Calculated properties

HfNb3O8 [R-3m], +2% biaxial strain in the (0001) plane, other dimensions held by MS-B86bl => DOS near EF (about ±0.4 eV) 0.785 states/eV per atom
VTeS [P2/m, No. 10], AFM, alternating (010) planes by HSE06+D3(BJ) => magnetization M 0.09 μB per atom
AgCNO [Pnnm, No. 58] by PBEsol => volume per atom 15.0 Å3/atom
C9H4BrN3S2 [P21/c, No. 14] by LDA (remark: doubtful: it includes the strain energy of another functional's geometry) => E_form 0.09 eV atom⁻¹
Ti4S2Se5Te [P3m1] by optPBE-vdW => volume per atom 22.9 Å3/atom
ordered In0.75Al0.25Sb [P2/m, No. 10], under +3.6% shear between [100] and [010] by r2SCAN => DOS near EF (about ±0.2 eV) 0.587 states/eV per atom, strain energy Es 2.570 meV atom⁻¹, shear stress 0.824 GPa
Co5Mo3 [P4/mmm] by PBEsol (remark: doubtful: it relaxed to a cell whose proportions differ from the given one's by over 8%) => magnetization M 0.00 μB per atom
MgAgAlSe3 [Cm, No. 8] by r2SCAN0 => theoretical Eg 2.81 eV
CaIr2In2 [I4/mmm, No. 139], +2% axial strain in the [001] direction by SevenNet-0 (machine-learned potential) => strain energy Es 1.962 meV atom⁻¹, tension-positive uniaxial stress 1.445 GPa
ZrCu2Sb [P63/mmc, No. 194] by PBEsol => lowest q = 0 optical phonon frequency ν_opt (minus sign if imaginary) 67.04 cm^-1
Ta3VCo2 [Fmm2, No. 42], +0.5% axial strain in the [001] direction by optB88-vdW => DOS near EF (about ±0.2 eV) 0.923 states/eV per atom
MgMnPd6 [I4mm] by PET-OMat-S (machine-learned potential) => shear modulus (VRH average) 43.49 GPa, modulus of elasticity (Hill average) 117.4 GPa, elastic modulus C11 159.4 GPa, elastic modulus C12 112.3 GPa, elastic modulus C13 118.5 GPa, elastic modulus C33 156.9 GPa
RuCo2Ni [Cm], +4.5% biaxial strain in the (010) plane, other dimensions held by PBEsol (remark: doubtful) => strain energy Es 65.14 meV atom⁻¹
nickeline (nickel arsenide), -1.5% (10-10) biaxial strain by WC => volume per atom 13.9 Å3/atom; vs experiment: unstrained NiAs (P63/mmc): volume = 14.07 Å³/atom (diffraction)
Fe4CoNi15 [P4/mmm, No. 123], -1% axial strain in the [110] direction by PBEsol => lattice parameter a 3.462 Å, c-axis lattice parameter 17.57 Å, ρ 9.169 g/cm³, mean NN distance 2.436 Å, min. Ni–1NN distance 2.436 Å, first-shell Ni bond distance (max.) 2.470 Å
Sr3Fe2O4F2 [I4/mmm, No. 139] by HSEsol (remark: doubtful: the run may have ended in a false, metastable or unconverged electronic or spin state) => theoretical Eg 0.00 eV
CoAu2Sn2 [P3m1, No. 156] by LDA => DOS near EF (about ±0.2 eV) 0.466 states/eV per atom
Rb2MoOCl5 [I4mm, No. 107] by HLE17 => magnetization M 0.11 μB per atom
PbHSeBr [P63mc] by PBEsol => bulk modulus B 16 GPa
Pt2PdFe9 [P4/mmm, No. 123], -1.5% axial strain in the [001] direction by PBEsol+SOC => DOS near EF (about ±0.4 eV) 1.196 states/eV per atom, highest spin moment of any atom 2.641 μB, maximum absolute site-resolved orbital moment m_orb 0.081 μB
L21 TaCo2Al, +2% (110) biaxial strain by EAM (force field) => volume per atom 14.0 Å3/atom
UHg2 [P6/mmm, No. 191], +1.2% (0001) biaxial strain by PBEsol+SOC => magnetization M 0.99 μB per atom
Mo2Ru3IrCo2 [Pmm2, No. 25], at the lattice parameters of Ta2Ru3IrCo2 by r2SCAN => DOS near EF (about ±0.2 eV) 0.763 states/eV per atom
ZnMoN2 [P63mc, No. 186] by SCAN (remark: doubtful: the gap is so narrow that the bands may be crossed or inverted) => theoretical Eg 0.04 eV
W2IrRh3Al2 [Amm2] by AM05 => theoretical Eg 0.00 eV
Au3Cu [I4/mmm, No. 139] by WC => E_form -0.02 eV atom⁻¹; vs experiment: Au3Cu (phase not stated): formation enthalpy = -16.1 kJ/mol, or -0.0417 eV/atom (298 K)
C2H6O6 [P21/c, No. 14], pressure: 6 GPa by r2SCAN+D3(BJ) => volume per atom 6.8 Å3/atom; vs experiment: C2H6O6 (P21/c) at ambient pressure: volume = 8.77 Å³/atom (diffraction)
Sn2Cd3S2Se3 [R3m, No. 160] by r2SCAN => E_form -0.56 eV atom⁻¹
C5H6N2O5 [P-1, No. 2], pressure: 4 GPa by GW (G₀W₀@r2SCAN) => theoretical Eg 4.69 eV
VGe2 [P6222], +1.2% biaxial strain in the (11-20) plane by MACE-MPA-0 (machine-learned potential) => volume per atom 14.9 Å3/atom
Si2C3 [Imma, No. 74] by HSE06+D3(BJ) => DOS near EF (about ±0.2 eV) 0.164 states/eV per atom
WRhNi2 [I4/mmm], -1.5% biaxial strain in the (100) plane by r2SCAN+rVV10 (remark: doubtful: the average over energy may be far from the value at the Fermi level itself, and can even change the other way) => DOS near EF (about ±0.2 eV) 0.678 states/eV per atom